DFT results

With r2SCAN meta-GGA, we obtain for TlSe-type InGaSe2 (space group I4/mcm, #140) ((001) biaxial strain, ε = +3.6%) an energy relative to the unstrained cell of 11.16 meV/atom and a mean in-plane stress, positive in tension of 1.776 GPa.
As measured, unstrained NiS (P63/mmc) has a volume of 13.71 Å³/atom (300 K, diffraction). Calculations on hexagonal NiS ((0001) biaxial strain, ε = -2.25%) with r2SCAN meta-GGA yield a volume of 12.9 Å³ per atom.
With HISS, we obtain for Hf5Fe4Ga (space group P4/mmm) (remark: doubtful) a spin polarisation near the Fermi level of 29.89 %.
Calculations on Cd2MgWO6 (space group P2_1/c, #14) with AK13 yield an onset of strong absorption (10 per μm) of 3.510 eV, a reflectance at 589 nm of 16.29 %, a refractive index at 589 nm of 2.354, an extinction coefficient at 589 nm of 0.000, a refractive index at 193 nm of 1.447 and an extinction coefficient at 193 nm of 0.712.
With DFT (PBEsol), we obtain for Li3VO4 (space group I4/mmm, #139) a shear modulus (Hill average) of 97.33 GPa, a Young's modulus (Hill average) of 226.7 GPa, an elastic constant C11 of 315.7 GPa, an elastic constant C12 of 86.79 GPa, an elastic constant C13 of 56.33 GPa and an elastic constant C33 of 114.5 GPa.
With DFT (PBEsol), we obtain for Mg2HgZnTe4 (space group R3m, #160) a hole mass (harmonic mean over directions) of 0.171 m_e, a shear modulus (Hill average) of 14.04 GPa, a Young's modulus (Hill average) of 37.74 GPa, an elastic constant C11 of 62.29 GPa and an elastic constant C12 of 29.63 GPa.
With DFT-LDA, we obtain for K4NaLiB2P4 (space group Cm) (at 3 GPa) a hole mass (harmonic mean over directions) of 0.915 m_e.
With SCAN+rVV10, we obtain for NaBaTiBiO6 (space group F-43m, #216) ((001) biaxial strain, ε = -0.5%) an energy relative to the unstrained cell of 0.888 meV/atom and a mean in-plane stress, positive in tension of -1.800 GPa.
Calculations on WC (space group P6_3/mmc, #194) (keeping the WN lattice) with r2SCAN meta-GGA yield a mean distance to the nearest neighbour of 2.195 Å and a mean distance from the C site to its 6 nearest neighbours of 2.195 Å.
With DFT (PBEsol), we obtain for MoNi3 (space group P6_3/mmc, #194) a density of states within about 0.2 eV of the Fermi level of 1.036 states/eV per atom, a shear modulus (Hill average) of 102.6 GPa, a Young's modulus (Hill average) of 271.4 GPa, an energy relative to the Pmmn structure of 61.36 meV/atom, a Poisson's ratio (Hill average) of 0.323 and a longitudinal speed of sound in a polycrystal of 6.308 km/s.
Calculations on HgZn3SSe3 (space group Cm, #8) with DFT (PBEsol) yield a hole mass (harmonic mean over directions) of 0.164 m_e.
Calculations on CsLaS2 (space group R-3m) (+1.6% biaxial strain in the (11-20) plane) with PET-OMat-S (machine-learned potential) yield a volume of 33.8 Å³ per atom.
As measured, unstrained MgSiO3 (enstatite, Pbca) has a band gap of 8.8 eV (300 K, normal-incidence specular reflectance). With HSE06 hybrid DFT, we obtain for MgSiO3 post-perovskite ((001) in-plane biaxial strain of -3%, no out-of-plane cell relaxation) a calculated band gap of 7.93 eV.
Calculations on Ca4N2BrI (space group R-3m, #166) with r2SCAN meta-GGA yield a calculated band gap of 2.74 eV.
Calculations on Y3Co7Ni2 (space group R-3m, #166) with DFT (PBEsol) yield a formation energy of -0.21 eV per atom.
Calculations on O (space group P4_2/mnm, #136) (under an applied pressure of 6 GPa) with rev-vdW-DF2 yield a net magnetic moment of 0.99 μB per atom.
Calculations on InAlP2 (space group P3m1, #156) with r2SCAN meta-GGA yield a volume of 23.0 Å³ per atom.
With HISS, we obtain for Cr3Pt12Al (space group P4/mmm, #123) (remark: doubtful: the run may have ended in a false, metastable or unconverged electronic or spin state) a net magnetic moment of 0.40 μB per atom.
Calculations on Sc2GeO5 (space group C2/c) (+2% uniaxial strain along [010], other dimensions held) with DFT (PBEsol) yield a lowest optical phonon at the zone centre (negative if imaginary) of 94.60 cm⁻¹, a mean electronic relative permittivity of 3.996 and a long-wavelength refractive index (mean over directions) of 1.999.
With r2SCAN meta-GGA, we obtain for V2PdCu (space group P4/mmm) a lattice constant a of 3.631 Å, a lattice constant c of 3.971 Å, a density of 8.622 g/cm³ and a mean distance to the nearest neighbour of 2.567 Å.
With r2SCAN+rVV10, we obtain for ScCoSiC (space group Pmc2_1, #26) a calculated band gap of 0.00 eV.
Calculations on Mn4GeTe5 (space group R-3m, #166) with HSE06 hybrid DFT (remark: not the ground state) yield a largest spin moment on one atom of 4.758 μB.
As measured, FeCo (ordered CsCl type, Pm-3m) has a saturation moment per atom of 2.5 μB (298 K, atomically ordered, approximate value). Calculations on FeCo (space group Pnma, #62) with DFT (PBEsol) yield a net magnetic moment of 2.03 μB per atom.
Calculations on Cd4SnSe5 (space group I-4, #82) with DFT (PBEsol) yield a calculated smallest direct gap of 1.426 eV.